Computed values

Formula & Space group & Case & lab value & Functional & Remark & Result \\
\hline
Sr2MnO3 & C2/c & +2% biaxial strain in the (001) plane & - & r2SCAN & not the ground state & maximum atom-resolved spin moment 4.292 μ_B; E$_{strain}$ 5.041 meV per atom; mean in-plane stress σ$_∥$ (positive = tensile) 2.661 GPa \\
MgGeSbAs & Ama2 & C2 order with 58% unlike pairs & - & MACE-MPA-0 (machine-learned potential) & - & Voigt–Reuss–Hill shear modulus 9.94 GPa; E$_{Hill}$ 27.70 GPa; largest normal-mode wavenumber at the simulation cell's Brillouin-zone center 365.1 cm^-1; total energy with respect to the I212121-ordered phase 24.25 meV per atom; Poisson's ratio (Hill) 0.393; polycrystalline P-wave velocity 3.667 km s⁻¹ \\
V$_2$W$_2$CN$_3$ & Cmmm, #65 & - & - & PBEsol & - & mean atomic volume 9.4 Å3/atom \\
VZnHgGa & Amm2 & - & - & r2SCAN & - & electronic density of states near the Fermi level (within about 0.4 eV) 0.450 states/eV per atom; total energy with respect to the Pmmm-ordered phase 3.395 meV per atom \\
Ta3W6Mo2 & C2/m & - & - & PBEsol & without LO-TO splitting & highest phonon wavenumber at q = 0 (without LO–TO splitting) 239 cm^-1 \\
PtSnTiS$_6$ & Cm, #8 & - & - & r2SCAN+rVV10 & - & unit cell dimension a 13.25 Å; lattice constant b 3.542 Å; c lattice constant 8.172 Å; density 4.981 g/cm³; average nearest-neighbor distance 2.418 Å; conventional unit-cell parameter β 105.7 ° \\
cubic perovskite barium nickelate & - & with the lattice vectors of SrNiO3 & - & HSE06 & - & computed bandgap 0.00 eV \\
Pd$_3$Pt$_4$Mn & I4/mmm, #139 & - & - & r2SCAN+SOC & - & electronic density of states near the Fermi level (within about 0.2 eV) 1.010 states/eV per atom; maximum atom-resolved spin moment 3.994 μ_B; maximum absolute local orbital moment 0.018 μ_B \\
Cu$_3$CoPt$_4$O$_8$ & R$\bar{3}$m, #166 & - & - & PBEsol & doubtful & magnetization M 0.06 μB/atom \\
NiPtCoMn & Pmmm, #47 & - & - & PBEsol & - & ΔH$_f$ -0.12 eV atom⁻¹ \\
D019 Ir$_3$Mo & - & +3% uniaxial strain along [1-100] & unstrained Ir3Mo (P63/mmc): volume 14.29 Å³/atom (diffraction) & r2SCAN-L & - & mean atomic volume 14.9 Å3/atom \\
W5Mn & Cmmm & - & - & PBEsol & - & ΔH$_f$ 0.09 eV atom⁻¹ \\